First-principles data

r²SCAN+rVV10 gives NaLiB₂N₂H₁₀ (P-1) an atomic volume of 8.3 A^3/atom. In experiments on NaLiB2N2H10 (P-1), the volume is 9.06 Å³/atom (296 K, diffraction).